- TaSbO5 in P2/c, #13, (210) facet: r²SCAN surface formation energy 1.20 J/m^2
- Cr2Al in I4/mmm: r²SCAN maximum local moment m_max 2.37 μB, μ0M 0.00 T, modulus of the electron spin polarization P(EF) 0.00 %, FM stabilisation energy against the most favourable competing order -276 meV per magnetic atom; vs measured: ordered moment 1.06 μB (tetragonal MoSi2 type, for Cr, 298 K, powder neutron diffraction)
- LiNbO2F2 in P2_1/c, #14: r2SCAN+rVV10 formation energy from the elements -3.14 eV/atom
- lead sulfide in Cmcm, #63: r2SCAN+rVV10 mean surface energy of the equilibrium morphology 0.36 J/m^2, fraction of the Wulff shape covered by the predominant {hkl} family 39 %, flatness of the minimum-surface-energy crystal shape 1.58, elongation ratio of the Wulff shape 1.02, particle sphericity from the Wulff construction 0.88, nanoparticle formation energy (size 5 nm) -0.573 eV/atom
- Ta2GeB3 in Cmcm, #63: r²SCAN formation energy from the elements -0.51 eV/atom
- Nb9As4S8 in P-62m, #189, (0001) facet: r²SCAN (remark: on (0001), nearest to As and S) r2SCAN activation energy for H2 dissociation from the gas phase 1.21 eV, r2SCAN transition-state energy for H2 dissociation 1.21 eV, r2SCAN energy of H2 fragments coadsorbed on neighboring sites 0.37 eV
- LuFe2SiC in Cmcm, compare: elements: RPBE volume V from the Hammer–Hansen–Nørskov functional (RPBE) 13.08 A^3/atom, RPBE formation energy -0.475 eV/atom, maximum atomic moment m_max at the RPBE level 0.71 μB
- Ga3CrO6 in I-4m2, #119: r2SCAN+U bulk modulus B0 175 GPa
- kesterite-type CZTS: HSE magnetization M 0.00 μB/atom
- RuRh3 in Pm-3m, #221: r²SCAN formation energy from the elements 0.04 eV/atom
- TlW2O6 in Cmmm, #65: r²SCAN magnetization M 0.00 μB/atom
- fcc lanthanum, (100) facet: r²SCAN surface formation energy 0.72 J/m^2